{"formula": "LiV₂O₅", "sg": "Pnma", "xc": "r2SCAN+U", "largest atomic moment [μB]": 0.63, "magnetisation [T]": 0.00, "lead of parallel spins over the best other order [meV per magnetic atom]": -5}
{"formula": "ordered Sr₀.₅Ca₀.₅F₂", "sg": "Pnma", "xc": "DFT-r2SCAN", "formation energy [eV/atom]": -4.19}
{"formula": "KN(NH₂)", "sg": "C2/m", "xc": "DFT-r2SCAN", "net magnetic moment [μB/atom]": 0.00}
{"formula": "Ca₃Ir₂", "sg": "P4₁32", "xc": "DFT-r2SCAN", "volume [Å³/atom]": 21.7}
{"formula": "Cu₂HgS₂", "sg": "P2₁/c", "xc": "DFT-r2SCAN", "computed band gap [eV]": 0.38}
{"formula": "NiAs-type ZrTe", "xc": "r2SCAN+D4", "density [g/cm³]": 7.60, "energy above competing phases [meV/atom]": 82, "states at Fermi level [per eV per atom]": 0.37}
{"formula": "Cs₆BiTeF", "sg": "F4̄3m", "xc": "DFT-r2SCAN", "shear modulus [GPa]": 7, "Young's modulus [GPa]": 18}
{"formula": "Ba2HgBi2", "sg": "Ibam", "xc": "r2SCAN+rVV10", "net magnetic moment [μB/atom]": 0.00}
{"formula": "GeTe₂", "sg": "Ibam", "xc": "DFT-HSE06", "computed band gap [eV]": 0.00, "measured": "GeTe2 (phase not stated): optical gap 0.84 eV (film, annealed at 80 °C, partly crystallised, Tauc plot)"}
{"formula": "LaOI", "sg": "P4/nmm", "xc": "DFT-HSE06", "computed least direct gap [eV]": 4.53, "measured": "optical gap 4.82 eV (powder, diffuse reflectance edge)"}
{"formula": "FeF₂", "sg": "Pbcn", "xc": "r2SCAN+U", "largest atomic moment [μB]": 3.47, "magnetisation [T]": 0.00, "lead of parallel spins over the best other order [meV per magnetic atom]": -17, "measured": "FeF2 (P42/mnm): ordered moment 4 μB (for Fe, 23 K); FeF2 (amorphous): saturation moment per atom 1.3 μB (film, approximate; saturated at high field, below 21 K, magnetization)"}
{"formula": "K2NaAlH6", "sg": "Fm-3m", "xc": "DFT-PBE", "computed band gap [eV]": 2.35}
{"formula": "LiMn₂RuO₆", "sg": "R3", "xc": "DFT-r2SCAN", "volume [Å³/atom]": 9.8}
{"formula": "K₂Mo₂O₅(C₂O₄)₂·2H₂O", "sg": "P2₁/c", "xc": "r2SCAN+U+rVV10", "density [g/cm³]": 2.77, "energy above competing phases [meV/atom]": 95}
{"formula": "Ba₄ZnRuO₈", "sg": "C2/m", "xc": "DFT-r2SCAN", "computed band gap [eV]": 0.00}
{"formula": "Sc₂NiPtP₂", "sg": "P2₁/m", "xc": "DFT-r2SCAN", "volume [Å³/atom]": 14.8}
{"formula": "CaYAlO₄", "sg": "Cmcm", "xc": "DFT-r2SCAN", "formation energy [eV/atom]": -3.49}
{"formula": "Tc₄N₃", "sg": "I4/mmm", "xc": "DFT-r2SCAN", "volume [Å³/atom]": 10.6}
{"formula": "ScTeBr", "sg": "Pmmn", "xc": "r2SCAN+D4", "exfoliation energy [meV/Å²]": 11.4, "depth of a free layer's highest filled level below the vacuum's [eV]": 5.38, "net moment of a free layer [μB per nm²]": 0, "computed excess of a free layer's least direct gap over its band gap [eV]": 0.11, "computed excess of a free layer's band gap over the crystal's [eV]": 0.07}
{"formula": "Fe₆GaGe", "sg": "P4/mmm", "xc": "DFT-r2SCAN", "volume [Å³/atom]": 12.1}
{"formula": "Rb₅TlO₄", "sg": "P2₁2₁2", "xc": "DFT-r2SCAN", "density [g/cm³]": 4.83, "energy above competing phases [meV/atom]": 36, "cohesive energy [eV/atom]": 2.88}
{"formula": "Sr2NiNbO6", "sg": "P4/m", "xc": "DFT-r2SCAN", "density [g/cm³]": 5.81, "energy above competing phases [meV/atom]": 24, "cohesive energy [eV/atom]": 5.83, "states at Fermi level [per eV per atom]": 0.11}
{"formula": "AgScS₂", "sg": "P1", "case": "no spin", "xc": "DFT-r2SCAN", "density [g/cm³]": 4.32, "cohesive energy [eV/atom]": 4.62}
{"formula": "CsCuCd₂Se₃", "sg": "P4₂/mmc", "xc": "r2SCAN+rVV10", "volume [Å³/atom]": 28.1}
{"formula": "ThP₂", "sg": "Pnma", "xc": "DFT-r2SCAN", "formation energy [eV/atom]": -1.24}
{"formula": "BeBON", "sg": "R3m", "xc": "DFT-r2SCAN", "volume [Å³/atom]": 6.3}
{"formula": "LiFeP2O7", "sg": "C2", "xc": "r2SCAN+U", "computed band gap [eV]": 2.91, "measured": "LiFeP2O7 (P21): optical gap 2.58 eV (single crystal, absorption edge in optical transmission)"}
{"formula": "ErPdB4", "sg": "Pmma", "xc": "DFT-r2SCAN", "remark": "4f moments left out", "net magnetic moment [μB/atom]": 0.00}
{"formula": "SbCl₃F₂", "sg": "P6₃/mmc", "xc": "r2SCAN+D4", "density [g/cm³]": 2.79, "energy above competing phases [meV/atom]": 63}
{"formula": "CuFe₂AuTe₄", "sg": "I4̄2m", "xc": "DFT-r2SCAN", "largest atomic moment [μB]": 3.35, "magnetisation [T]": 0.00, "lead of parallel spins over the best other order [meV per magnetic atom]": -308}
{"formula": "Na2Au3Tl2", "sg": "P6/mmm", "xc": "DFT-r2SCAN", "net magnetic moment [μB/atom]": 0.00}
{"formula": "BiCdS2Br", "sg": "C2/m", "xc": "DFT-r2SCAN", "net magnetic moment [μB/atom]": 0.00}